Relaxed structures from a DFT study of Ti on Mo's site in MoTe2 (P63/mmc)

They can include metastable forms and reference structures, such as a clean host or a free molecule. Learned potentials proposed many of the starting structures, and made any amorphous part.

A periodic cell (Mo17Te36Ti, charge +1, atomic moments summing to 2.7 μB), relaxed in HSE06:
54
Lattice="10.6266 0 0 5.3133 9.2029 0 0 0 14.1809" pbc="T T T"
Te 5.332 1.009 1.726
Te 8.892 7.184 1.728
Te 12.392 7.186 1.725
Te 1.819 1.002 1.783
Te 8.847 1.018 1.789
Te 3.536 4.089 1.801
Te 7.101 4.096 1.795
Te 10.633 4.153 1.78
Te 5.324 7.168 1.794
Mo 7.014 2.017 3.549
Ti 10.644 2.059 3.55
Mo 5.313 5.111 3.549
Mo 7.162 8.125 3.55
Mo 14.111 8.132 3.549
Mo 10.643 8.192 3.55
Mo 3.633 2.005 3.55
Mo 8.849 5.21 3.551
Mo 12.409 5.214 3.551
Te 1.819 1.002 5.316
Te 8.849 1.018 5.307
Te 3.537 4.088 5.3
Te 7.1 4.095 5.303
Te 10.633 4.149 5.319
Te 5.324 7.167 5.305
Te 5.333 1.007 5.372
Te 8.892 7.182 5.372
Te 12.395 7.187 5.373
Te 3.532 2.037 8.859
Te 7.076 2.038 8.86
Te 10.617 2.037 8.859
Te 5.303 5.104 8.86
Te 8.847 5.105 8.86
Te 12.388 5.104 8.859
Te 7.075 8.173 8.86
Te 10.617 8.174 8.864
Te 14.161 8.174 8.86
Mo 1.766 1.019 10.625
Mo 5.308 1.023 10.625
Mo 8.851 1.02 10.626
Mo 3.536 4.087 10.625
Mo 7.079 4.087 10.625
Mo 10.622 4.088 10.626
Mo 5.309 7.154 10.626
Mo 8.848 7.154 10.625
Mo 12.395 7.153 10.625
Te 3.531 2.039 12.392
Te 7.076 2.039 12.391
Te 10.617 2.038 12.392
Te 5.302 5.105 12.391
Te 8.845 5.106 12.391
Te 12.388 5.106 12.392
Te 7.074 8.173 12.392
Te 10.617 8.174 12.387
Te 14.159 8.173 12.391

A periodic cell (Mo17Te36Ti, atomic moments summing to 1.8 μB), relaxed in HSE06:
54
Lattice="10.6266 0 0 5.3133 9.2029 0 0 0 14.1809" pbc="T T T"
Te 5.339 1.015 1.746
Te 8.885 7.143 1.728
Te 12.379 7.184 1.734
Te 1.807 0.998 1.792
Te 8.842 1.02 1.772
Te 3.52 4.089 1.799
Te 7.078 4.097 1.766
Te 10.621 4.136 1.767
Te 5.317 7.173 1.799
Mo 3.621 2.002 3.541
Mo 7.056 2.064 3.542
Ti 10.6 2.065 3.543
Mo 5.307 5.107 3.542
Mo 8.808 5.141 3.542
Mo 12.381 5.206 3.542
Mo 7.179 8.112 3.542
Mo 10.622 8.174 3.541
Mo 14.106 8.152 3.542
Te 1.809 0.996 5.292
Te 5.339 1.013 5.337
Te 8.843 1.018 5.312
Te 3.52 4.088 5.285
Te 7.078 4.096 5.319
Te 10.621 4.134 5.317
Te 5.317 7.173 5.285
Te 12.38 7.182 5.349
Te 8.886 7.143 5.356
Te 3.542 2.044 8.863
Te 7.085 2.045 8.864
Te 10.627 2.044 8.863
Te 5.311 5.112 8.864
Te 8.855 5.11 8.864
Te 12.397 5.112 8.863
Te 7.084 8.179 8.864
Te 10.627 8.181 8.866
Te 14.169 8.18 8.864
Mo 1.776 1.026 10.632
Mo 5.317 1.028 10.632
Mo 8.861 1.026 10.632
Mo 3.545 4.093 10.632
Mo 7.087 4.095 10.632
Mo 10.631 4.093 10.632
Mo 5.317 7.161 10.632
Mo 8.859 7.16 10.632
Mo 12.403 7.161 10.632
Te 3.541 2.044 12.402
Te 7.085 2.045 12.4
Te 10.628 2.043 12.401
Te 5.31 5.112 12.401
Te 8.855 5.111 12.399
Te 12.398 5.112 12.401
Te 7.085 8.18 12.401
Te 10.627 8.18 12.398
Te 14.169 8.18 12.4
